{"compound": "Ba1 Ca1 Se4 Ti1", "space_group": "P4/nbm", "method": "SevenNet-0 (machine-learned potential)", "atomic volume [Å³ per atom]": 35}
{"compound": "Ge2STe", "space_group": "Cm", "system": "+1.5% biaxial strain in the (100) plane", "method": "DFT (PBEsol)", "longest Ge–X distance (X = first-shell neighbor) [Å]": 3.155, "relative change in the (100) interplanar spacing [%]": -1.643}
{"compound": "Ag1 La1 Lu4 S8", "space_group": "R3m", "method": "PET-OMat-S (machine-learned potential)", "remark": "without LO-TO splitting", "highest-frequency Γ mode without LO–TO splitting [cm-1]": 337}
{"compound": "RbBr3", "space_group": "P-1", "method": "HSE06 hybrid DFT", "lowest optical phonon frequency at Γ (imaginary shown as negative) [cm-1]": 10.11}
{"compound": "Sr4Sb2O", "space_group": "I4mm", "method": "HSE06 hybrid DFT", "calculated bandgap [eV]": 1.6}
{"compound": "Ba4 Mg1 Te5", "space_group": "R-3m", "method": "r2SCAN meta-GGA", "atomic volume [Å³ per atom]": 40}
{"compound": "PtCu", "space_group": "P4/nmm", "system": "on the lattice of PtAu", "method": "DFT (PBEsol)", "remark": "doubtful", "c-axis unscreened plasma energy [eV]": 4.153}
{"compound": "Mg3Zn3S2Te3Se", "space_group": "Cm", "system": "-2% uniaxial strain along [010]", "method": "PET-OMat-S (machine-learned potential)", "strain energy [meV/atom]": 2.002, "uniaxial tensile stress (negative in compression) [GPa]": -1.187}
{"compound": "Al2 Se4 Te1", "space_group": "I4/m", "system": "(001) biaxial strain, ε_∥ = +2%, ε_⊥ = 0", "method": "DFT-LDA", "strain energy [meV/atom]": 2.772, "average in-plane stress (σ_xx + σ_yy)/2 (tensile > 0) [GPa]": 0.975}
{"compound": "S5 Se1 Sr6", "space_group": "C2/m", "system": "(001) biaxial strain, ε_∥ = +2.25%, ε_⊥ = 0", "method": "r2SCAN meta-GGA", "remark": "doubtful: two programs disagree under PBEsol", "strain energy [meV/atom]": 10.13}
{"compound": "rocksalt zinc monoxide", "method": "HSE06 hybrid DFT", "calculated bandgap [eV]": 2.5, "experiment": "ZnO (hexagonal): band gap = 3.3 eV (4 K, direct)"}
{"compound": "BaRh2Zn", "space_group": "R-3m", "method": "HSE06 hybrid DFT", "average DOS within approximately ±0.2 eV of the Fermi level [states/eV per atom]": 0.321, "average v_F [10⁵ m/s]": 5.034}
{"compound": "Ba1 Br2 I2 Sr1", "space_group": "Imma", "method": "r2SCAN meta-GGA", "relative permittivity ε_r (electronic contribution, averaged over directions)": 3.725, "directionally averaged long-wavelength refractive index": 1.930}
{"compound": "Ni2In3", "space_group": "P-3m1", "system": "+1.6% uniaxial strain along [11-20]", "method": "r2SCAN meta-GGA", "calculated bandgap [eV]": 0.0}
{"compound": "Nb3 Rh1", "space_group": "Pm-3n", "system": "uniaxial strain ε = -0.5% along [110]", "method": "r2SCAN meta-GGA", "average DOS within approximately ±0.2 eV of the Fermi level [states/eV per atom]": 0.660, "strain energy [meV/atom]": 0.289, "uniaxial tensile stress (negative in compression) [GPa]": -1.077}
{"compound": "O6 Sc2 Sr1 Ti1", "space_group": "P-3m1", "method": "r2SCAN meta-GGA", "calculated smallest valence-to-conduction band gap at the same k-point [eV]": 2.303}
{"compound": "Cd1 Hg1 S1 Te1", "space_group": "Pmm2", "system": "-0.8% equibiaxial strain in (001)", "method": "DFT (PBEsol)", "remark": "without LO-TO splitting", "highest-frequency Γ mode without LO–TO splitting [cm-1]": 259}
{"compound": "Li2 Na1 O9 Ta3", "space_group": "P-3m1", "method": "MACE-MPA-0+D3(BJ) (machine-learned potential)", "remark": "without LO-TO splitting", "highest-frequency Γ mode without LO–TO splitting [cm-1]": 1000}
{"compound": "LuTaSe4", "space_group": "P2/c", "method": "HSE03", "calculated smallest valence-to-conduction band gap at the same k-point [eV]": 1.047, "direction-averaged hole mass m_h (harmonic mean) [m₀]": 0.319, "modulus of rigidity (Hill average) [GPa]": 24.72, "E_Hill [GPa]": 65.99, "Poisson's ratio (Voigt–Reuss–Hill average)": 0.335, "longitudinal sound velocity v_l (polycrystalline) [km/s]": 3.625}
{"compound": "CdCN2", "space_group": "R-3m", "system": "+1.5% uniaxial strain along [11-20]", "method": "optB86b-vdW", "atomic volume [Å³ per atom]": 13, "experiment": "unstrained CdCN2 (R-3m): volume = 13.10 Å³/atom (diffraction)"}
{"compound": "Nb2O2I3Br", "space_group": "P1", "method": "DD-r²SCANH", "calculated bandgap [eV]": 2.0}
{"compound": "Ge1 Si4 Sn1", "space_group": "P3m1", "method": "r2SCAN meta-GGA", "formation enthalpy [eV/atom]": 0.1}
{"compound": "NbV2Al3", "space_group": "C2/m", "method": "optB88-vdW", "calculated bandgap [eV]": 0.0}
{"compound": "Be2 Mg2 O1 Te3", "space_group": "P-4m2", "method": "HSE06 hybrid DFT", "atomic volume [Å³ per atom]": 22}